Computed values

| formula | space group | case | functional | remark | result | expt. |
|---|---|---|---|---|---|---|
| Rb2ZrCl6 | R-3, #148 | - | PET-OMat-S (machine-learned potential) | - | cell volume per atom 31.7 A^3/atom | Rb2ZrCl6 (Fm-3m): volume = 29.29 Å³/atom (diffraction) |
| Tl2HSBr | P21/m, #11 | uniaxial strain ε = +2% along [100] | PBEsol | - | computed min. direct gap 1.618 eV | - |
| wurtzite BAs | - | under 16 GPa | PBEsol | - | cell volume per atom 12.4 A^3/atom | BAs (F-43m) at ambient pressure: volume = 13.63 Å³/atom (diffraction) |
| ZrTiMo2Si2 | P4mm, #99 | - | WC | - | density of states within about 0.2 eV of the Fermi energy 0.664 states/eV per atom | - |
| Ga6Si5 | R-3c, #167 | - | PET-MAD-S 1.6 (machine-learned potential) | - | cell volume per atom 18.9 A^3/atom | - |
| Zr3Ir2RhAl3 | P-62m, #189 | - | HSE06 | doubtful: it includes the strain energy of another functional's geometry | formation energy -1.08 eV/atom | - |
| WSi2 | Fmmm, #69 | - | r2SCAN | - | computed E_gap 0.00 eV | WSi2 (hexagonal, P6222): band gap = 0.4 eV (film, from temperature dependence of resistivity, resistivity versus temperature) |
| MgCd2HgSe4 | P3m1, #156 | - | PET-MAD-S 1.6+D3(BJ) (machine-learned potential) | - | G_H 15.77 GPa; Young's modulus (Voigt–Reuss–Hill average) 42.82 GPa; elastic stiffness constant C11 72.27 GPa; elastic stiffness constant C12 41.22 GPa; elastic stiffness constant C13 36.09 GPa; elastic stiffness constant C33 79.83 GPa | - |
| RbAgSeTe2 | C2/c | - | r2SCAN | - | D_calc 5.254 g/cm3; mean distance to the closest neighbouring atom 2.882 angstrom; a 7.027 angstrom; unit-cell edge length b 11.17 angstrom; cell length c 8.703 angstrom; conventional unit cell angle β 102.5 degrees | - |
| NaLiSe | F-43m, #216 | - | HSE06 | - | cell volume per atom 22.3 A^3/atom | - |
| WRu5 | P-62m | - | r²SCAN+rVV10 | - | density of states within about 0.2 eV of the Fermi energy 0.733 states/eV per atom | - |
| GeSi7C8 | P-4m2, #115 | - | PBEsol | - | computed min. direct gap 1.218 eV | - |